Simulation summary

Formula, Space group, Case, Theory, Remark, Calculated bandgap [eV], experimental value
BaCu2P2, P4/nmm, -, HISS, -, 0.00, -
orthorhombic MoWO5, "Amm2, no. 38", -, HISS+SOC, -, 0.00, -
CsYRuH6, F-43m, -, r2SCAN, -, 2.14, -
orthorhombic TiSi3C4, "Amm2, no. 38", -, GFN1-xTB (tight binding), -, 0.96, -
monoclinic Ga3AlN2P2, "Cm, no. 8", under uniaxial strain of +1.5% in the [010] direction, HSE06, -, 0.93, -
magnesium aluminum oxide spinel, -, under uniaxial strain of -1.5% in the [111] direction, r2SCAN, -, 6.22, -
rhombohedral Rb3TeO3F3, "R3, no. 146", in the Cs3TeO3F3 lattice, HSE06, -, 4.29, -
tetragonal Ag2GaBO4, "I-4, no. 82", -0.75% (001) biaxial strain, HSE06, -, 2.10, -
orthorhombic ordered Ga0.75Al0.25Sb, "Amm2, no. 38", under uniaxial strain of +1.2% in the [001] direction, mBJ, -, 0.84, -
rhombohedral CuAuV2O6, "R3, no. 146", -, r2SCAN, doubtful: it relaxed to a cell whose proportions differ from the given one's by over 8%, 0.79, -
monoclinic Sn3Se4TeS, "Cm, no. 8", -, HSE06, -, 1.06, -
rhombohedral In5NP3As, "R3m, no. 160", -, HSE06, -, 0.00, -
monoclinic Mg2ZrO4, "C2/m, no. 12", -, HSE06, -, 5.58, -
NbWTiC3, Amm2, -, LDA, -, 0.00, -
Cu2CdSnSe4, I-42m, on the lattice of Cu2ZnSnSe4, r2SCAN, doubtful: the gap is so narrow that the bands may be crossed or inverted, 0.07, unstrained Cu2CdSnSe4 (I-42m): band gap 0.89 eV
Cd2Zn4S3Se3, P3m1, +1% biaxial strain in the (10-10) plane, HSE06, -, 1.62, -
tetragonal VRuSi, "I4mm, no. 107", in the MoRuSi lattice, r2SCAN, -, 0.00, -
RbCdClBr2, P21/m, -0.75% biaxial strain in the (001) plane, LDA, -, 2.72, -
trigonal ordered Ge0.75Si0.25, "P3m1, no. 156", -, HSE06, -, 0.72, -
Hf2TiS3Se2Te, Cm, -, optB88-vdW, -, 0.00, -
Ba3MgO, Pm-3m, "+2% biaxial strain in the (001) plane, other dimensions held", PBEsol, -, 0.00, -
chalcopyrite magnesium silicon nitride, -, pressure: 5 GPa, r2SCAN, -, 4.07, MgSiN2 (Pna21) at ambient pressure: band gap 5.6 eV (X-ray emission and absorption)
orthorhombic rubidium hydrogen sulfide (RbHS), "Cmcm, no. 63", -, M06-SX, -, 4.21, -
SrLaPt2Ga2, P-3m1, -, vdW-DF, -, 0.00, -
YZrAg2, Amm2, -, HSE06, -, 0.00, -
rhombohedral Lu2OSeF2, "R-3m, no. 166", in the La2OSeF2 lattice, AM05, -, 1.64, -
orthorhombic TaZr2, "Cmmm, no. 65", -, HISS+SOC, -, 0.00, -
trigonal PtNiCuAl3, "P3m1, no. 156", -, r2SCAN+rVV10, -, 0.00, -
rhombohedral KCa2InBr6, "R3, no. 146", in the KSr2InBr6 lattice, B1WC, -, 4.68, -
rhombohedral Cd4PbSTe4, "R3m, no. 160", -, HSE06, -, 1.19, -
monoclinic ordered In0.5Ga0.5As, "Cm, no. 8", +1.5% (001) biaxial strain, SG4, doubtful: the gap is so narrow that the bands may be crossed or inverted, 0.02, "In0.5Ga0.5As (alloy): band gap 0.8 eV (polycrystal, 100 K, direct, n = 5e16 to 2.5e18 cm-3, photoconductivity)"
Hg4ZnSe4Te, Imm2, -, HSEsol, -, 0.00, -